Calculated properties

yttrium(III) oxide (Y2O3) in P-421c, tetragonal, +2.4% equibiaxial strain in (110) by r2SCAN → volume 18.4 Å³/atom; vs experimental value: unstrained Y2O3 (Ia-3): volume = 14.87 Å³/atom (diffraction)
Cd3SnS4 in Pm-3m by r2SCAN → near-Fermi-level density of states (DOS, window half-width ≈ 0.2 eV) 0.138 states/eV per atom
willemite-II Si3N4 in I-43d, at 4 GPa by PBEsol → static relative permittivity 9.5; vs experimental value: Si3N4 (amorphous) at ambient pressure: static permittivity = 7.5
Pb2BiVO6 in Pmm2 by PBEsol (remark: doubtful) → electron band mass 1.94 m_e
MoTaTe4, 2D form by r2SCAN+rVV10 → work function φ 5.11 eV
BiGa3GeTe7 in P3m1, trigonal, -0.75% equibiaxial strain in (0001) by r2SCAN+rVV10 → volume 28.4 Å³/atom
BWO (Bi2WO6) in Aea2, orthorhombic, +0.8% uniaxial deformation along [001] by PBEsol (remark: doubtful) → harmonic mean of the directional hole effective masses 3.865 m_e
As4CaMgZn4 in P2/m, monoclinic, under biaxial strain of -3.6% in the (001) plane, other dimensions fixed by PBEsol → average nearest-neighbor distance 2.519 Å, shortest bond length from Zn to its first coordination sphere 2.430 Å, distance from zinc to the furthest atom in its first coordination sphere 2.871 Å